DFT results

With DFT (r2SCAN), we obtain for CdSnP2 chalcopyrite a calculated smallest direct gap of 0.840 eV. In experiments on it, the band gap is 1.17 eV (chalcopyrite).
Calculations on orthorhombic In2B3N5 (space group Fmm2) (at 0.5 GPa) with DFT (LDA) yield a calculated smallest direct gap of 2.477 eV.
Calculations on monoclinic K2LaYTe4 (space group C2/m) with HSE06@PBE yield a calculated smallest direct gap of 2.198 eV.
Calculations on rutile GeO2 (space group P4_2/mnm) (+1% biaxial strain in the (001) plane) with DFT (PBE) yield a calculated smallest direct gap of 1.070 eV. Experiment gives unstrained GeO2 (rutile, P42/mnm) a band gap of 4.68 eV (10 K, optical absorption).
With PBEsol+D3, we obtain for Sn4S3Se5 (space group Cm) (-4.5% biaxial strain in the (010) plane, other dimensions held) a calculated smallest direct gap of 0.292 eV.
Calculations on WMoS4 (space group P-6m2) (-1% biaxial strain in the (0001) plane) with hybrid DFT (HSE06) yield a calculated smallest direct gap of 2.286 eV. In experiments on unstrained WMoS4 (alloy, P63/mmc), the smallest direct gap is 1.92 eV (80 K, reflectance).
Calculations on orthorhombic SrPbZr2O6 (space group Pmm2) (+0.8% biaxial strain in the (010) plane) with DFT (PBEsol) yield a calculated smallest direct gap of 3.348 eV.
Calculations on MoSSe (space group P63mc) with HSEsol yield a calculated smallest direct gap of 2.120 eV.
With HSE06@PBE, we obtain for tetragonal ordered Cs0.5Na0.5PbBr3 (space group P4/mmm) (on the lattice of CsNaPb2I6) a calculated smallest direct gap of 2.753 eV.
With HSE06@PBE, we obtain for trigonal Ga2AlAs3 (space group P3m1) a calculated smallest direct gap of 1.731 eV.
With HSE06@PBE, we obtain for Sn4S5Se3 (space group Cm) (+0.8% uniaxial strain along [100]) a calculated smallest direct gap of 1.187 eV. Measurements on unstrained SnS1.25Se0.75 (alloy, P-3m1) find an optical gap of 1.71 eV (300 K, piezoreflectance).
Calculations on anatase HfO2 (at 9 GPa) with DFT (r2SCAN) yield a calculated smallest direct gap of 5.365 eV. In the lab, HfO2 (monoclinic, P21/c) at ambient pressure shows a smallest direct gap of 5.61 eV (powder, 300 K, diffuse reflectance).
Calculations on trigonal ordered CdSe0.5Te0.5 (space group P3m1) with PW91 yield a calculated smallest direct gap of 0.225 eV.
Calculations on monoclinic ordered Sn0.5Si0.5O2 (space group C2) (at 4 GPa) with PBE+D3(BJ) yield a calculated smallest direct gap of 3.028 eV.
With GW (G0W0 from PBE), we obtain for cubic Li2O (space group Fm-3m) (+2.4% biaxial strain in the (001) plane) a calculated smallest direct gap of 7.206 eV.
Calculations on GaAl4Sb5 (space group Imm2) (+2% uniaxial strain along [010]) with DFT (PBEsol) yield a calculated smallest direct gap of 0.936 eV. Experimentally, Al0.8Ga0.2Sb (alloy, F-43m) has a band gap of 1.49 eV (300 K, cast ingot, p-type 8.6e17 to 2.8e18 cm-3, optical).
With PBE0, we obtain for orthorhombic GeSi2O6 (space group C222) a calculated smallest direct gap of 7.463 eV.
With PBE0, we obtain for ScNbO4 (space group P-4m2) a calculated smallest direct gap of 4.239 eV. Experimentally, ScNbO4 (monoclinic wolframite-type, P2/c) has a band gap of 4.8 eV (powder, UV-vis diffuse reflectance).
With HSE06@PBE, we obtain for monoclinic ordered In0.6Ga0.4N (space group Cm) a calculated smallest direct gap of 1.121 eV.
Calculations on Ga6Se7 (space group P21/m) with DFT (PBE) yield a calculated smallest direct gap of 0.762 eV.
With PBE0, we obtain for tetragonal ordered In0.5Sc0.5N (space group P-4m2) (+1% biaxial strain in the (001) plane) a calculated smallest direct gap of 3.696 eV.
Calculations on an isolated sheet of WSe2 with PBE0@PBE yield a calculated smallest direct gap of 2.853 eV.
With DFT (r2SCAN), we obtain for LaBi2O4Cl (space group P4/mmm) (+2.25% shear strain between [110] and [001]) a calculated smallest direct gap of 2.092 eV. In experiments on unstrained LaBi2O4Cl (P21/c), the band gap is 2.79 eV (powder, optical absorption edge).
Calculations on orthorhombic BaH2 (space group Pnma) with HSE06@PBE yield a calculated smallest direct gap of 4.388 eV.